Simulation summary

PuHO [P4/nmm] / r2SCAN meta-GGA / spacing between the uppermost valence band and the next one of like spin: 0.02 eV
chalcopyrite Ga2AsP [I-42d, #122] / HSE06 hybrid DFT / calculated energy band gap: 2.06 eV; vs experiment: Ga2AsP (alloy, F-43m): band gap = 2.0 eV (300 K)
Rb2BaO2 [P21/c] / r2SCAN+rVV10 / Rb 4p electron count per atom (filled states): 6.0 / barycentre of the filled part of the Rb 4p band referenced to the valence band edge Ev: -10.93 eV / Ba 5p electron count per atom (filled states): 5.9 / barycentre of the filled part of the Ba 5p band referenced to the valence band edge Ev: -11.09 eV / O 2p electron count per atom (filled states): 5.4 / barycentre of the filled part of the O 2p band referenced to the valence band edge Ev: -0.79 eV
Ga3In2P3S3 [Pmm2, #25] / r2SCAN meta-GGA / formation energy relative to the convex hull: 32 meV/atom / cohesive energy (E_coh): 3.54 eV atom⁻¹ / volumetric mass density: 4.09 g cm⁻³
SrAgS2O8 [P-1, #2] / r2SCAN meta-GGA / avg. Bader charge (Ag): 1.19 e / avg. Bader charge (Sr): 1.73 e / avg. Bader charge (S): 4.05 e / avg. Bader charge (O): -1.38 e
FeLa2N3 [Immm, #71] / r2SCAN meta-GGA / E_f: -1.19 eV atom⁻¹
alumohydrocalcite (CaAl2(CO3)2(OH)4·4H2O) / r2SCAN+rVV10 / Al 3p electron count per atom (filled states): 0.7 / barycentre of the filled part of the Al 3p band referenced to the valence band edge Ev: -5.00 eV / H 1s electron count per atom (filled states): 0.4 / barycentre of the filled part of the H 1s band referenced to the valence band edge Ev: -6.55 eV / C 2p electron count per atom (filled states): 1.4 / barycentre of the filled part of the C 2p band referenced to the valence band edge Ev: -5.78 eV
PbS [P21/m] / r2SCAN+rVV10 / shear modulus of elasticity: 11.0 GPa / elastic modulus: 28.9 GPa / ν: 0.32 / volumetric mass density: 6.82 g cm⁻³ / modulus of hydrostatic compression: 25.9 GPa / elastic anisotropy (universal index): 4.7; vs experiment: PbS (Fm-3m): shear modulus = 27.9 GPa (isotropic average of measured elastic constants), Young's modulus = 70.2 GPa (300 K, from measured sound speeds, ultrasonic pulse-echo), Poisson's ratio = 0.27 (polycrystal, PECS sintered), bulk modulus = 52.9 GPa; PbS (cubic, Fm-3m): density = 7500 kg/m³ (299 K)
Co3Mg2O8 [P63mc, #186] / r2SCAN+U / conduction-band effective mass: 2.80 m_e
Al9Co2Eu [P6/mmm, #191] / r2SCAN meta-GGA / ε2 at 3 eV excluding the intraband (Drude) term: 21 / ε2 at 5 eV excluding the intraband (Drude) term: 7.4
LaMg3Al2 [Immm] / r2SCAN meta-GGA / mean atomic volume: 24.4 Å³/atom
CdI2-type GeI2 / HSE06 hybrid DFT / calculated direct gap Eg^dir: 2.62 eV / calculated E_gap with SO coupling: 2.43 eV / calculated direct gap Eg,dir with spin-orbit coupling included: 2.43 eV; vs experiment: band gap = 2.59 eV (optical measurement)
Y2AuSn2 [C2/m] / r2SCAN meta-GGA / Sn 5p electron count per atom (filled states): 3.0 / centre of gravity of the occupied Sn 5p states with respect to the Fermi energy: -2.83 eV
MgFe2SbO6 [P1] / r2SCAN+U / average atomic basin volume of magnesium from Bader analysis: 4.7 Å³ / average atomic basin volume of iron from Bader analysis: 8.8 Å³ / average atomic basin volume of antimony from Bader analysis: 9.1 Å³ / average atomic basin volume of oxygen from Bader analysis: 12.8 Å³
Tl2YNpCl8 [P2/m] / r2SCAN+rVV10 / electron effective mass along a direction 13° from [101]: 16 m_e / effective electron mass at 25° to the a* axis: 27 m_e
Ni3Mo2O11Se [P-1, #2] / r2SCAN+U / effective density of states at the valence band edge at 300 K: 1.7e+20 cm^-3 / spacing between the uppermost valence band and the next one of like spin: 0.18 eV / absolute energy difference between the majority- and minority-spin VBMs: 0.29 eV